DFT results

compound & symmetry & case & theory & remark & result & experimental value \\
\hline
DyLaRu6C4 & P6/mmm & +2.4% biaxial strain in the (11-20) plane & GGA-PBE & - & volume 13.2 Å³/atom & - \\
HfO$_6$Pb$_2$Ti & P4mm & - & GGA-PBEsol & - & hole mass (harmonic mean over directions) 0.512 m_e & - \\
cubic perovskite lanthanum titanium trioxide & - & at 4 GPa & PBEsol+SOC & - & density of states within about 0.2 eV of the Fermi level 0.387 states/eV per atom & - \\
α-quartz SiO2 & P3221 & +3% uniaxial strain along [1-100] & GGA-PBE & - & mean transverse strain -0.287 % & - \\
Ge11Si & Cm & - & HSE & - & calculated band gap 0.81 eV & - \\
NbP (niobium monophosphide) & I4$_1$md & +1.6% biaxial strain in the (001) plane & GGA-PBEsol & - & energy relative to the unstrained cell 9.614 meV/atom; mean in-plane stress, positive in tension 6.161 GPa & - \\
Al$_8$Cu$_2$NiTi & P422 & - & GGA-PBEsol & - & calculated band gap 0.00 eV & - \\
Eu4La3Pt4Ni12 & I-42m & - & PBE+U & - & largest spin moment on one atom 6.720 μB & - \\
SiS2-type beryllium dichloride & - & +1% biaxial strain in the (100) plane & r2SCAN+D3(BJ) & - & hole mass (harmonic mean over directions) 2.899 m_e; energy relative to the unstrained cell 0.632 meV/atom; mean in-plane stress, positive in tension 0.462 GPa & - \\
GaAlS3 & Cm & - & SevenNet-0+D3(BJ) (machine-learned potential) & - & bulk modulus 76 GPa & - \\
K$_2$TeCl$_6$ (potassium hexachlorotellurate(IV)) & Fm$\bar{3}$m & - & LDA & - & volume 25.7 Å³/atom & volume 28.96 Å³/atom (diffraction) \\
orthorhombic iron monoselenide & Cmme & +0.75% biaxial strain in the (001) plane & LDA & - & magnetic moment 0.00 μB/atom & - \\
Ga2NP & P-4m2 & -3.6% uniaxial strain along [100] & GGA-PBE & without LO-TO splitting & highest zone-center phonon 497 cm-1 & - \\
Bi$_2$GeSb$_2$Se$_7$ & P3m1 & - & GGA-PBEsol & doubtful: it includes the strain energy of another functional's geometry & formation energy -0.33 eV/atom & - \\
BiCl$_4$Li & C2/m & - & optB88-vdW & doubtful & hole mass (harmonic mean over directions) 1.562 m_e & - \\
CN$_2$Nb$_2$V & P3m1 & on the lattice of VW2CN2 & GGA-PBEsol & - & mean distance to the nearest neighbour 2.125 Å; mean distance from the Nb site to its 6 nearest neighbours 2.178 Å & - \\
AlHf & P$\bar{6}$m2 & on the lattice of TiAl & LDA & - & density of states within about 0.2 eV of the Fermi level 0.949 states/eV per atom; mean Fermi velocity 4.154 10⁵ m/s & - \\
Cd$_6$HgTe$_7$ & R3m & +3% uniaxial strain along [0001] & RPBE & - & volume 38.7 Å³/atom & - \\
Hf$_2$O$_8$SiSn & I$\bar{4}$m2 & - & GGA-PBEsol & - & electron effective mass 0.54 m_e & - \\
HfN$_6$Ti$_2$W$_3$ & P3m1 & +1% biaxial strain in the (0001) plane & vdW-DF & - & density of states within about 0.4 eV of the Fermi level 0.395 states/eV per atom & - \\
Ba2ZrPbO6 & P4/mmm & +1.5% uniaxial strain along [001] & GGA-PBEsol & - & lattice constant a 4.220 Å; lattice constant c 8.549 Å; density 7.297 g/cm³; mean distance to the nearest neighbour 2.277 Å; shortest distance from O to its first shell of neighbours 2.083 Å; longest distance from O to its first shell of neighbours 2.192 Å & - \\
CaO$_6$SrTi$_2$ & Fm$\bar{3}$m & - & HSE & - & calculated smallest direct gap 3.372 eV & - \\
Cs5RbBr6 & P-3m1 & on the lattice of Cs5RbCl6 & GGA-PBEsol & - & calculated band gap 4.61 eV & - \\
Li2TiGeO5 & P4/nmm & at 15 GPa & rigid-ion Morse (force field) & doubtful: it relaxed to a cell whose proportions differ from the given one's by over 8% & volume 9.6 Å³/atom & - \\